Calculated properties

## trigonal In2AlP2As [P3m1, trigonal]
r²SCAN results
hole effective mass (harmonic mean over directions): 0.214 m₀

## rhombohedral In5As4Sb [R-3m, rhombohedral]
r²SCAN results
mean atomic volume: 24 A^3/atom

## cubic intermetallic W3Pt [Pm-3n, cubic], +2% biaxial strain in the (001) plane
GGA-PBEsol results
density of states within about 0.2 eV of the Fermi energy: 0.926 states/eV per atom
strain energy Es: 25.17 meV/atom
avg. in-plane stress (+ = tension): 12.57 GPa

## tetragonal CsRbK2Ca4Bi4 [I4mm, tetragonal]
GGA-PBEsol results
hole effective mass (harmonic mean over directions): 2.289 m₀

## cubic intermetallic AgInSn [F-43m, cubic], on the lattice of CuInSn
r²SCAN results
elastic stiffness coefficient c44: 19.07 GPa
ν_VRH: 0.432
longitudinal sound velocity vl (polycrystalline): 4.096 km s⁻¹
transverse wave speed cT in a polycrystalline solid: 1.420 km s⁻¹
Debye characteristic temperature from elastic data: 173.2 K

## Mn4C3O [R-3m]
GGA-PBEsol results
magnetic moment per atom: 1.0 μ_B/atom

## CsScMnI6 [P312], +3% biaxial strain in the (0001) plane, other dimensions held
GGA-PBEsol results
⟨dNN⟩: 2.997 Å
distance from manganese to the closest atom in its first coordination shell: 2.881 Å
first-shell Mn bond distance (max.): 2.881 Å

## Rb2GeBr2I2 [I4/mmm], -2% biaxial strain in the (001) plane
r²SCAN results
theoretical energy gap: 1.2 eV

## trigonal SnSi4C5 [P3m1, trigonal]
PET-MAD-S 1.6 (machine-learned potential) results
frequency of the lowest Γ-point optical mode (negative values denote imaginary frequencies): 102.7 cm⁻¹

## rhombohedral cadmium molybdenum fluoride CdMoF6 [R-3, rhombohedral], -0.8% biaxial strain in the (0001) plane
HSE results
remark: doubtful: it relaxed to a cell whose proportions differ from the given one's by over 8%
theoretical energy gap: 2.3 eV

## orthorhombic NaAs3O4I2 [Amm2, orthorhombic], at 2 GPa
r²SCAN results
hole effective mass (harmonic mean over directions): 0.550 m₀

## triclinic C4H8N10O8 [P-1, triclinic]
r2SCAN+D3(BJ) results
a-axis lattice constant: 5.765 Å
lattice parameter b: 7.298 Å
unit cell dimension c: 8.182 Å
theoretical density: 1.897 g/cc
⟨dNN⟩: 1.197 Å
distance from hydrogen to the closest atom in its first coordination shell: 1.020 Å
experiment: a = 5.769, b = 7.321, c = 8.406 Å (single crystal, 296 K, single-crystal X-ray diffraction, on the paper's own axes)

## Cr3Si-type trimolybdenum silicide, +1.5% biaxial strain in the (001) plane
GGA-PBEsol results
remark: doubtful
density of states within about 0.2 eV of the Fermi energy: 0.509 states/eV per atom

## orthorhombic intermetallic FePtPd3Ir3 [Pmm2, orthorhombic], spins up-up-down
r²SCAN results
remark: doubtful
energy relative to the FM-initialized state: -8.088 meV per Fe atom

## cubic intermetallic TiCo4Ni [F-43m, cubic]
r²SCAN results
remark: doubtful
density of states within about 0.2 eV of the Fermi energy: 1.117 states/eV per atom
spin polarization ratio near the Fermi energy: -63.24 %
Hill shear modulus: 77.20 GPa
Hill-averaged Young's modulus: 204.3 GPa
elastic stiffness coefficient c11: 278.7 GPa
elastic stiffness coefficient c12: 149.7 GPa

## cubic intermetallic IrCo2 [Fd-3m, cubic]
MACE-MPA-0 (machine-learned potential) results
formation energy: 0.1 eV atom⁻¹